| Crystal | Symmetry | Case | Functional | Remark | Result | expt. |
|---|---|---|---|---|---|---|
| Cs2MgI4 | I4/mmm | - | r²SCAN+rVV10 | - | ρ 4.21 g cm⁻³; decomposition energy ΔE_d (compound minus competing phases) 26 meV per atom; E_coh per atom 2.86 eV atom⁻¹ | - |
| Pd5Cd | C2/m | - | DFT (r2SCAN) | the magnetic order is undecided | magnetic moment 0.1 μB/atom | - |
| CaGe | Cmcm | - | DFT (r2SCAN) | - | ρ 3.81 g cm⁻³; decomposition energy ΔE_d (compound minus competing phases) -48 meV per atom; E_coh per atom 3.74 eV atom⁻¹; density of states at the Fermi level 0.34 per eV per atom | - |
| Sc5N7 | P4/mmm | - | DFT (r2SCAN) | - | shear modulus 55 GPa; Young's modulus (Y) 144 GPa | - |
| NaLiSn2N2(012) | Pmn2_1 | - | r²SCAN+rVV10 | perhaps lowered by a distortion | surface formation energy 1.0 J/m^2 | - |
| BeO | Pm-3n | - | DFT (r2SCAN) | - | average volume per atom 8 Å3/atom | BeO (P63mc): volume = 6.90 Å³/atom (diffraction) |
| ThZr2Te | P4_2/n | - | DFT (r2SCAN) | - | ΔH_f -0.5 eV atom⁻¹ | - |
| Li8Te3S | I4/mmm | - | DFT (r2SCAN) | - | ΔH_f -1.2 eV atom⁻¹ | - |
| Na2Pt(OH)6 | P-3 | - | r²SCAN+rVV10 | - | shear modulus 23 GPa; Young's modulus (Y) 58 GPa | - |
| HfZnSi(012) | Pnma | - | DFT (r2SCAN) | - | work function 4.3 eV | - |
| CuAl3PN5 | I-42m | - | r²SCAN+rVV10 | - | ΔH_f -1.2 eV atom⁻¹ | - |
| Ni5Zn4Si2 | Immm | slab: large | RPBE | - | ΔE_ads(COOH) at the RPBE level -0.72 eV | - |
| Rh2Pd5Au6Hg2Cd12 | Cmmm | - | DFT (PBEsol) | - | ΔH_f -0.2 eV atom⁻¹ | - |
| Mn2IrB2 | Cmmm | - | DFT (r2SCAN) | - | calculated band gap E_g 0.0 eV | - |
| CsSc5Zr2Te12 | C2/m | - | r²SCAN+rVV10 | without spin-orbit coupling | calculated band gap E_g 0.3 eV | - |
| Hf2Au2N | P-3m1 | - | DFT (r2SCAN) | - | shear modulus 54 GPa; Young's modulus (Y) 145 GPa | - |